Computed values

compound  symmetry  system  method  remark  result  experiment
InGa₂TeSe₂  -  atomically thin sheet, uniaxial strain of +1% in the sheet plane, transverse to the shortest primitive vector  GGA-PBEsol  doubtful  CBM depth below vacuum 4.03 eV  -
Y2ScZn6Al6  Fmmm  -  PET-OMat-S (machine-learned potential)  -  incompressibility 80 GPa  -
RuCo₃Al₄  P4/mmm  -  GGA-PBEsol  -  formation enthalpy -0.62 eV atom⁻¹  -
Co₃CuAl₄  P3m1  lattice fixed to that of Co₃CuIn₄  optB86b-vdW  doubtful: a control may not isolate what it is meant to, or may not be quite as described  net magnetic moment μ 0.47 μB/atom  -
Mn4Co2PbSi  P-4m2  -  GGA-PBEsol  doubtful  ρ_calc 9.674 g/cm3; avg. NN distance r_NN 2.476 Å; a-axis lattice constant 3.866 Å; unit cell dimension c 6.581 Å; Pb-site bond length averaged over the 8 nearest neighbours 2.676 Å  -
Ge₂STe  Amm2  -  HSE  -  calculated smallest direct gap 0.693 eV  -
AlPd₆Te  P4/mmm  -  optB88-vdW  -  electronic DOS in a window of about ±0.2 eV centered on the Fermi energy 0.667 states/eV per atom  -
KAlTe₂  P4₂/m  -  r²SCAN  -  calculated band gap E_g 2.27 eV  -
GdCoGe₃  I4mm  -  LDA+U  -  net magnetic moment μ 1.41 μB/atom  -
Sc₆Ru₄FeCo  P4/mmm  uniaxial [100] strain of +2%  HSE  -  calculated band gap E_g 0.00 eV  -
Cu₆ZnO₈  Fm3̄m  uniaxial [111] strain of -1%  r²SCAN  -  electronic DOS in a window of about ±0.4 eV centered on the Fermi energy 0.457 states/eV per atom; strain energy 0.481 meV/atom; uniaxial stress σ (positive in tension) -0.837 GPa  -
Ta₃Ni  Pm3̄n  -  r²SCAN  -  V/N 16.2 Å^3/atom  -
Nb₂ZrSeTe₅  P3m1  -2.4% isotropic strain within the (0001) plane  r²SCAN+D3(BJ)  -  a-axis lattice constant 3.642 Å; unit cell dimension c 20.46 Å; ρ_calc 7.021 g/cm3; avg. NN distance r_NN 2.773 Å; shortest center-to-vertex distance in the Nb coordination polyhedron 2.612 Å; maximum distance from Nb to its first-shell neighbors 2.807 Å  -
Rb₂AgRhCl₆  Fm3̄m  -  OFR2  -  formation enthalpy -1.31 eV atom⁻¹  -
A15 V₃Ir  -  -  MS2  doubtful  electronic DOS in a window of about ±0.2 eV centered on the Fermi energy 0.599 states/eV per atom  -
Ti₂FePt  P4/mmm  -  vdW-DF2  -  calculated band gap E_g 0.00 eV  -
fluorite-type AuAl₂  -  +1% isotropic strain within the (111) plane  BEEF-vdW  -  V/N 18.9 Å^3/atom  unstrained AuAl2 (Fm-3m): volume = 18.00 Å³/atom (diffraction)
InAl₄N₅  Imm2  -  LAK  -  formation enthalpy -1.26 eV atom⁻¹  -
CrPt₄NiP  P4/mmm  -  GGA-PBEsol  -  elastic modulus C13 183.8 GPa; elastic modulus C33 318.7 GPa; elastic modulus C44 74.32 GPa; maximum spin magnetic moment on a single atom 2.724 Bohr magnetons; VRH Poisson's ratio 0.350; polycrystalline longitudinal elastic wave velocity v_l 4.711 km s⁻¹  -
Ti2Mo5  I4/mmm  -  SevenNet-l3i5 (machine-learned potential)  without LO-TO splitting  maximum zone-center phonon frequency (no LO-TO splitting) 208 cm⁻¹  -
Ag₂In₄BiSbS₄  C222  -  GGA-PBEsol  -  min. optical phonon freq. at Γ (imag. as negative) 23.20 cm⁻¹  -
RuCo4NiGa2  R-3m  -  PET-OMat-S (machine-learned potential)  -  elastic modulus C44 41.13 GPa; VRH Poisson's ratio 0.398; polycrystalline longitudinal elastic wave velocity v_l 5.099 km s⁻¹; transverse wave speed c_T in a polycrystalline solid 2.103 km s⁻¹; θ_D^el 309.4 K  -
SrAu₂In₂  P4/nmm  -  r²SCAN  -  formation enthalpy -0.62 eV atom⁻¹  -
Cu₅Si  Amm2  -  GGA-PBEsol  -  V/N 11.5 Å^3/atom  -